DFT results

Compound  Symmetry  System  Functional  Remark  Result  experiment
C10H14N4NiO10  P-1  -  HSE06  -  largest spin moment on one atom 1.757 μB  -
MnMoPtNi  Pmmm  -  MS-PBEl  doubtful  density of states within about 0.2 eV of the Fermi level 0.699 states/eV per atom; mean Fermi velocity 2.795 10⁵ m/s; spin polarisation near the Fermi level -33.21 %; largest spin moment on one atom 3.023 μB  -
LiCrS2  C2/m  at 6 GPa  PBEsol  -  volume 13.9 Å³/atom  LiCrS2 (P-3m1) at ambient pressure: volume 15.57 Å³/atom (diffraction)
VNi3Se4  P-42m  -  r²SCAN  -  volume 19.2 Å³/atom  -
ZnHg3P8  C2/m  +0.75% biaxial strain parallel to (100)  LDA  doubtful: a label or description may not fit the structure that was computed  density of states within about 0.4 eV of the Fermi level 0.189 states/eV per atom  -
Y2TaAs3O  Immm  -  HSE06  without LO-TO splitting  highest zone-center phonon 467 cm-1  -
Ti6C3S2  C2/m  -  LDA  -  density of states within about 0.4 eV of the Fermi level 0.531 states/eV per atom  -
AgCd2GaO4  Fmm2  -  PBEsol  -  reflectance at 589 nm 14.80 %; refractive index at 589 nm 2.103; extinction coefficient at 589 nm 0.495; refractive index at 193 nm 1.974; extinction coefficient at 193 nm 0.784  -